Calculated properties

Cu3Sn (P63/mmc) (-2% biaxial strain in the (0001) plane) was studied in PET-OMat-S (machine-learned potential), where its mean atomic volume equals 14 Å^3/atom. Experimentally, unstrained Cu3Sn (Cmcm) has a volume of 14.27 Å³/atom (293 K, diffraction).